Computed values

[GGA-PBE] Ca3Cu2FePb3 in Imm2: length of lattice vector a = 4.726 angstrom, cell length b = 22.59 angstrom, unit-cell edge length c = 8.076 angstrom
[PBE+U] Mn3O8Pd2 in R-3m: length of lattice vector a = 5.888 angstrom, unit-cell edge length c = 15.80 angstrom
[GGA-PBE] Cu7InO4 in P2/m: length of lattice vector a = 4.421 angstrom, cell length b = 5.940 angstrom, unit-cell edge length c = 6.832 angstrom, D_calc = 5.856 g cm⁻³, mean nearest-neighbour distance = 1.919 angstrom, β (conventional cell) = 99.70 degrees
[GGA-PBE] TaC in P63/mmc, at 10 GPa: length of lattice vector a = 3.094 angstrom, unit-cell edge length c = 5.517 angstrom, D_calc = 14.01 g cm⁻³, mean nearest-neighbour distance = 2.257 angstrom, ⟨d_NN⟩ (Ta site, 6-fold coordination) = 2.257 angstrom [observed: TaC (NaCl type, Fm-3m) at ambient pressure: density 14.5 g/cm³ (X-ray density)]
[GGA-PBEsol] Nb in Im-3m, at 2 GPa: length of lattice vector a = 3.255 angstrom, D_calc = 8.950 g cm⁻³, mean nearest-neighbour distance = 2.819 angstrom, shortest Nb nearest-neighbour distance = 2.819 angstrom, first-shell Nb bond distance (max.) = 2.819 angstrom, volume change = -1.072 % [observed: Nb (bc cubic, Im-3m) at ambient pressure: density 8.57 g/cm³ (293 K); Nb (body-centred cubic, Im-3m) at ambient pressure: a = 3.3 Å (300 K, X-ray diffraction)]
[GGA-PBEsol] NbO4Sc in I-4m2: length of lattice vector a = 3.925 angstrom, unit-cell edge length c = 10.14 angstrom, D_calc = 4.293 g cm⁻³, mean nearest-neighbour distance = 1.986 angstrom
[r²SCAN] HgMgTe2 in P4/mmm: length of lattice vector a = 4.263 angstrom, unit-cell edge length c = 6.056 angstrom, D_calc = 7.244 g cm⁻³, mean nearest-neighbour distance = 3.014 angstrom
[GGA-PBEsol] YRu3Si2 in P6/mmm: length of lattice vector a = 5.487 angstrom, unit-cell edge length c = 3.625 angstrom, D_calc = 7.876 g cm⁻³, mean nearest-neighbour distance = 2.534 angstrom
[PBE+D3(BJ)] InSb3Te6 in R3m: length of lattice vector a = 4.275 angstrom, unit-cell edge length c = 58.88 angstrom, D_calc = 6.657 g cm⁻³, mean nearest-neighbour distance = 3.010 angstrom
[r²SCAN] L12 In3Sc, -1% isotropic strain within the (111) plane: length of lattice vector a = 4.480 angstrom, D_calc = 7.194 g cm⁻³, mean nearest-neighbour distance = 3.148 angstrom, shortest In nearest-neighbour distance = 3.148 angstrom, first-shell In bond distance (max.) = 3.187 angstrom, strain component in the direction normal to (111) = 0.821 % [observed: unstrained In3Sc (Cu3Au type, Pm-3m): a = 4.477 Å]
[PBE+D3(BJ)] MoWS4 in C2/m, +1% biaxial strain in the (100) plane: length of lattice vector a = 24.74 angstrom, cell length b = 3.183 angstrom, unit-cell edge length c = 5.514 angstrom, D_calc = 6.403 g cm⁻³, mean nearest-neighbour distance = 2.408 angstrom, shortest S nearest-neighbour distance = 2.405 angstrom
[GGA-PBEsol] wurtzite LiBr in P63mc, -3% uniaxial strain along [1-100]: length of lattice vector a = 4.061 angstrom, unit-cell edge length c = 6.662 angstrom, D_calc = 2.966 g cm⁻³, mean nearest-neighbour distance = 2.503 angstrom, shortest Li nearest-neighbour distance = 2.503 angstrom, first-shell Li bond distance (max.) = 2.518 angstrom [observed: unstrained LiBr (Fm-3m): density 3.47 g/cm³ (single crystal, 298 K)]
[r²SCAN] Al2InN6Sc3 in P1, Cm-ordered: length of lattice vector a = 4.472 angstrom, cell length b = 5.385 angstrom, unit-cell edge length c = 6.161 angstrom, D_calc = 5.025 g cm⁻³, mean nearest-neighbour distance = 2.118 angstrom
[GGA-PBEsol] Nb6AlSiC4 in P-6m2: length of lattice vector a = 3.106 angstrom, unit-cell edge length c = 18.62 angstrom, D_calc = 7.050 g cm⁻³, mean nearest-neighbour distance = 2.281 angstrom, shortest C nearest-neighbour distance = 2.164 angstrom, first-shell C bond distance (max.) = 2.227 angstrom
[PBE+U] zircon O4TbV: length of lattice vector a = 7.239 angstrom, unit-cell edge length c = 6.370 angstrom [observed: a = 7.177, c = 6.329 Å (diffraction)]
[PBE+U] Cs2F6InNi in Fm-3m: length of lattice vector a = 8.889 angstrom